PBEsol gives In$_{3}$CuLa in Fmm2 a volume of 23.2 Å3/atom.
PBEsol predicts that Ni$_{3}$Zr in Fmmm has a volume of 12.7 Å3/atom. In the lab, Ni3Zr (P63/mmc) shows a volume of 13.13 Å³/atom (diffraction).
SevenNet-l3i5+D3(BJ) (machine-learned potential) predicts that AlGa$_{4}$AgS$_{8}$ in P-42m has a volume of 21.0 Å3/atom.
LDA gives PbCdTe2 in Pmc21 a volume of 37.0 Å3/atom.